Task: estimate the HSE06 result for the (001) face of lanthanum scandate (space group No. 11) (19.2 Å film).
Answer: computed smallest direct gap 4.834 eV
Experiment gives bulk LaScO3 (Pnma) a band gap of 6.0 eV (onset of optical conductivity).

Q: What does sX-LDA give for an ordered In0.5Al0.5Bi(110) slab (space group #122) (7.0-Å-thick slab)?
A: The computed smallest direct gap is 0.498 eV.

Task: estimate the HISS result for NNbO<sub>3</sub>Zr (space group No. 4).
Answer: computed smallest direct gap 4.597 eV and hole mass (harmonic mean over directions) 1.560 m_e

Q: What does LDA give for a nanosheet of silicon carbide (space group No. 160) (1 layer)?
A: The computed smallest direct gap is 2.597 eV.
In experiments on bulk SiC (3C, F-43m), the smallest direct gap is 6.0 eV (298 K).

Task: estimate the SOGGA result for Cu<sub>2</sub>HfS<sub>3</sub> (space group No. 11).
Answer: computed smallest direct gap 0.605 eV

Task: estimate the HISS result for the (100) face of BaF<sub>4</sub>H<sub>2</sub>O<sub>2</sub>Te (space group No. 31) (12.3 Å film).
Answer: computed smallest direct gap 7.104 eV
Experimentally, bulk BaF4H2O2Te (Pmn21) has an optical gap of 5.9 eV.

Q: What does HSE06 give for BiInSe<sub>3</sub> (space group No. 62)?
A: The computed smallest direct gap is 2.119 eV.

Q: What does HISS+SOC give for the (11-20) face of BaCu<sub>2</sub>Se<sub>2</sub> (space group No. 164) (8.3 Å film)?
A: The computed smallest direct gap is 2.245 eV.
In experiments on BaCu2Se2 (Pnma), the optical gap is 1.8 eV (roughly, at room temperature, by optical transmission and diffuse reflectance, on a polycrystal).

Q: What does rVV10 give for a nanosheet of Ni<sub>2</sub>SSe<sub>3</sub> (space group No. 12) (1 layer) (remark: doubtful: the gap is so narrow that the bands may be crossed or inverted)?
A: The computed smallest direct gap is 0.118 eV.

Q: What does LDA give for the (010) face of InN<sub>2</sub>Sc (space group No. 26) (6.1 Å film)?
A: The computed smallest direct gap is 1.679 eV.

Q: What does N12-SX give for I<sub>2</sub>RbTl (space group No. 166)?
A: The computed smallest direct gap is 3.885 eV.

Q: What does PBEsol give for the (100) face of magnesium selenate (space group No. 82) (13.5 Å film)?
A: The computed smallest direct gap is 3.446 eV.

Task: estimate the vdW-DF3-opt2 result for the (101) face of BaIn<sub>2</sub>Te<sub>4</sub> (space group No. 125) (10.9 Å film).
Answer: computed smallest direct gap 1.093 eV

Task: estimate the HSE06 result for the (100) face of CuInMg<sub>2</sub>S<sub>4</sub> (space group No. 121) (14.0 Å film).
Answer: computed smallest direct gap 2.474 eV

Task: estimate the PBEsol result for the (11-20) face of As<sub>2</sub>AuBa<sub>2</sub>Cu (space group No. 187) (8.8 Å film).
Answer: computed smallest direct gap 0.575 eV

Task: estimate the PBEsol result for the (010) surface of Rb2LiAs (space group Cmcm) (16.4 Å film) (remark: doubtful: the gap is so narrow that the bands may be crossed or inverted).
Answer: computed smallest direct gap 0.060 eV

Q: What does HSE06 give for the (001) surface of AlNbO4 (space group P2/c) (12.2 Å film)?
A: The computed smallest direct gap is 4.392 eV.

Task: estimate the HSE06 result for MgAgInSe3 (space group Cm).
Answer: computed smallest direct gap 1.254 eV

Task: estimate the HSE06 result for the (101) face of Br<sub>4</sub>Cl<sub>2</sub>SeTl<sub>2</sub> (space group No. 87) (11.6 Å film).
Answer: computed smallest direct gap 2.793 eV

Q: What does HISS give for a sheet of GeSiS3 (space group P21/c) (2 layers)?
A: The computed smallest direct gap is 3.375 eV.

Task: estimate the HSE06 result for a (100) slab of B<sub>2</sub>C<sub>2</sub>Sr (about 8 Å thick ({110} on the underlying tetragonal axes)).
Answer: computed smallest direct gap 2.131 eV

Q: What does HSE12 give for the (100) surface of Ag3PSe4 (space group Pmn21) (7.8 Å film)?
A: The computed smallest direct gap is 2.805 eV.

Task: estimate the HISS result for lead(II) oxide (space group No. 186).
Answer: computed smallest direct gap 3.182 eV and hole mass (harmonic mean over directions) 1.101 m_e
Measurements on PbO (P4/nmm) find a smallest direct gap of 2.84 eV (300 K, optical absorption).

Task: estimate the HSE06 result for the (0001) surface of Li3As (space group P63/mmc) (3.9 Å film).
Answer: computed smallest direct gap 1.561 eV

Q: What does vdW-DF3-opt1 give for the (100) face of AuCs<sub>3</sub>Ge<sub>4</sub> (space group No. 59) (10.7 Å film)?
A: The computed smallest direct gap is 0.152 eV.

Task: estimate the HSE06@PBE result for the (11-20) face of S<sub>2</sub>SeZn<sub>3</sub> (space group No. 156) (7.7 Å film).
Answer: computed smallest direct gap 3.353 eV

Q: What does r²SCAN give for the (100) face of Cd<sub>4</sub>PbTe<sub>5</sub> (space group No. 44) (6.9 Å film)?
A: The computed smallest direct gap is 1.542 eV.

Task: estimate the r²SCAN result for the (100) face of AgSe<sub>2</sub>Y (space group No. 113) (9.9 Å film).
Answer: computed smallest direct gap 1.820 eV

Q: What does HSE06 give for trirutile lithium hexafluorogermanate?
A: The computed smallest direct gap is 8.804 eV.

Task: estimate the rev-vdW-DF2 result for the (110) face of titanium monosulfide (space group No. 109) (11.3 Å film) (remark: doubtful: the gap is so narrow that the bands may be crossed or inverted).
Answer: computed smallest direct gap 0.079 eV

Q: What does r²SCAN give for the (110) face of barium hexafluorosilicate (space group No. 225) (6.0 Å film)?
A: The computed smallest direct gap is 6.537 eV.

Q: What does HSE06 give for the (110) face of Ag<sub>2</sub>GeHgS<sub>2</sub>Te<sub>2</sub> (space group No. 42) (6.0 Å film)?
A: The computed smallest direct gap is 2.135 eV.